Simulation summary

- orthorhombic CuC2N3 (copper(I) dicyanamide) (Cmcm): HSE06+D3(BJ) formation energy per atom 0.37 eV/atom
- rhombohedral YCrO3 (yttrium chromite) (R-3c), with the lattice vectors of LaCrO3: SCAN+rVV10 max. atomic spin moment m_s 2.805 μ_B [measured: unstrained YCrO3 (Pnma): ordered moment = 2.96 μB (for Cr, 4.2 K)]
- trigonal RbK5P2 (P3m1), biaxially strained by -0.75% in the (0001) plane: rSCAN computed direct band gap 0.540 eV
- rhombohedral NiTe (nickel(II) telluride) (R-3m), uniaxial strain ∥ [1-100]: +2%: rVV10 DOS within ~0.2 eV of E_F 0.758 states/eV per atom, average band velocity magnitude at E_F 4.565 10⁵ m/s, strain-induced change in total energy 1.857 meV/atom, applied uniaxial stress (σ > 0 for tension) 1.274 GPa
- BaZrAsPO8 (Cm), -0.8% biaxial strain in the (001) plane: DSH computed energy gap 8.28 eV
- tetragonal BaZn2GeAl (I4mm): hybrid DFT (HSE06) lowest zone-center optical phonon frequency (negative if imaginary) 76.69 1/cm
- YIn4N5 (I-4m2): hybrid DFT (HSE06) formation energy per atom -0.23 eV/atom
- 4H-zinc sulfide (P63mc), uniaxial strain ∥ [0001]: +1.6%: DFT-PBEsol (remark: without LO-TO splitting) maximum zone-center phonon frequency (no LO-TO splitting) 333 1/cm [measured: unstrained ZnS (F-43m): highest zone-centre phonon = 277.5 cm⁻¹ (16 K, Raman scattering)]